HSE06 predicts that NaAlTe2 (I-42d) has a theoretical VBM–CBM gap of 3.11 eV. SevenNet-0 (machine-learned potential) predicts that Cu<sub>2</sub>AlBS<sub>4</sub> (P1, triclinic) has a K<sub>0</sub> of 92 GPa. LDA predicts that CsLiTeBr<sub>4</sub>Cl<sub>2</sub> (C2, monoclinic) has a CBM effective mass of 1.39 mₑ. r2SCAN gives tetraindium triselenide (R-3m, rhombohedral) a formation energy of -0.49 eV/atom. HSE06 gives Au2In2Te3S (C2) a theoretical VBM–CBM gap of 0.65 eV. SOGGA11 gives Pt<sub>3</sub>SnSb<sub>2</sub> (Cmcm, orthorhombic) a theoretical VBM–CBM gap of 0.00 eV. PBEsol predicts that Sr<sub>2</sub>CaO<sub>2</sub>I<sub>2</sub> (C2/m, monoclinic) has a frequency of the lowest Γ-point optical mode (negative values denote imaginary frequencies) of 58.74 1/cm, a relative permittivity ε<sub>r</sub> (electronic contribution, averaged over directions) of 4.121 and an isotropically averaged refractive index n(λ → ∞) of 2.030. CAM-B3LYP gives Cs<sub>2</sub>LiMnH<sub>6</sub> (P-3m1, trigonal) a magnetization M of 0.20 μ_B/atom. HSE06 predicts that La<sub>4</sub>Zn<sub>4</sub>SiGe<sub>3</sub> (C2, monoclinic) has a formation energy of -0.73 eV/atom. HSE06 predicts that BaCu<sub>3</sub>Si (P4/nmm, tetragonal) has a formation energy of -0.16 eV/atom. PBEsol predicts that YSi2 (Cmcm) has a mean atomic volume of 19.4 Å3/atom. In the lab, YSi2 (P6/mmm) shows a volume of 17.71 Å³/atom (diffraction). HSE06 predicts that B<sub>4</sub>NP<sub>2</sub>As (P3m1, trigonal) (at 7.5 GPa) has a theoretical E<sub>g</sub> (direct) of 0.662 eV. PET-OMat-S+D3(BJ) (machine-learned potential) gives C<sub>2</sub>H<sub>3</sub>InClN (P2<sub>1</sub>/m, monoclinic) (at 0.5 GPa) a mean atomic volume of 15.1 Å3/atom. HSE06 gives Pd<sub>3</sub>Ga (Pm-3m, cubic) a density of states within about 0.2 eV of the Fermi energy of 0.544 states/eV per atom and a mean Fermi velocity ⟨v<sub>F</sub>⟩ of 5.340 10⁵ m/s. r2SCAN predicts that TiTaPt<sub>2</sub>AlCu<sub>3</sub> (Pmm2, orthorhombic) ((001)-plane biaxial strain: -1%) has an a-axis lattice constant of 3.821 angstrom, a unit cell dimension b of 3.867 angstrom, a unit-cell edge length c of 7.687 angstrom, a D<sub>calc</sub> of 12.23 g/cm³, a mean nearest-neighbour (NN) spacing of 2.595 angstrom and a shortest Al–X distance (X in the first shell) of 2.582 angstrom. PBEsol predicts that In<sub>4</sub>NPAs<sub>2</sub> (P-4m2, tetragonal) has a C44 of 35.90 GPa, a Voigt-Reuss-Hill Poisson ratio ν<sub>VRH</sub> of 0.320, an empirical-model Hv of 4.350 GPa, a v<sub>L</sub> (polycrystal) of 4.365 km s⁻¹, a polycrystalline transverse sound velocity of 2.247 km s⁻¹ and a θ<sub>D</sub> from elastic constants of 260.4 K. PBEsol gives InAl<sub>5</sub>SbAs<sub>5</sub> (P3m1, trigonal) (at 1 GPa) an E<sub>onset</sub> (α = 10 μm⁻¹) of 2.449 eV, a reflectivity at 589 nm of 35.90 %, a n(589 nm) of 3.975, a k (589 nm) of 0.232, a n(193 nm) of 1.071 and a k (193 nm) of 2.527. mTASK predicts that MgZn5S5Se (P3m1) has a CBM effective mass of 0.25 mₑ. r2SCAN predicts that HZO (I4<sub>1</sub>/a, tetragonal) has a D<sub>calc</sub> of 8.302 g/cm³, a mean nearest-neighbour (NN) spacing of 2.052 angstrom, an a-axis lattice constant of 5.066 angstrom, a unit-cell edge length c of 10.40 angstrom and a shortest distance between zirconium and a neighbouring atom of 2.082 angstrom. WC gives Mn2CoMg (F-43m) (on the lattice of Mn2CoAl) (remark: doubtful) a density of states within about 0.2 eV of the Fermi energy of 1.117 states/eV per atom, a mean Fermi velocity ⟨v<sub>F</sub>⟩ of 1.499 10⁵ m/s, a spin polarization around the Fermi energy of 85.14 % and a maximum local spin moment of 2.251 μB. vdW-DF predicts that C<sub>2</sub>H<sub>6</sub>Cd (P2<sub>1</sub>/c, monoclinic) has a theoretical VBM–CBM gap of 3.92 eV. r2SCAN+rVV10 predicts that Sr<sub>3</sub>GeH<sub>2</sub> (Cmcm, orthorhombic) has a formation energy of -0.63 eV/atom. SevenNet-l3i5 (machine-learned potential) gives Ti<sub>3</sub>Ag<sub>3</sub>Ir<sub>2</sub> (R-3m, rhombohedral) a frequency of the lowest Γ-point optical mode (negative values denote imaginary frequencies) of -88.71 1/cm. OFR2 gives Cd2AuZn3 (R-3m) a density of states within about 0.2 eV of the Fermi energy of 0.260 states/eV per atom.